PET-OMat-S (machine-learned potential) run on ScTiAl2O6 in P-3m1 finished: bulk modulus = 195 GPa
r2SCAN+D3(BJ) run on TiSn3Se8 in C2/m, +2% biaxial strain in the (100) plane finished: density of states within about 0.4 eV of the Fermi level = 0.180 states/eV per atom, energy relative to the unstrained cell = 7.319 meV/atom, mean in-plane stress, positive in tension = 2.253 GPa
PBE run on Li2BiNbO6 in R-3 finished: lowest optical phonon at the zone centre (negative if imaginary) = 108.8 cm⁻¹
SevenNet-l3i5 (machine-learned potential) run on RbO in Immm (remark: without LO-TO splitting) finished: highest zone-center phonon frequency = 740 cm-1; vs experimental value: highest zone-centre phonon 782 cm⁻¹ (powder, Raman)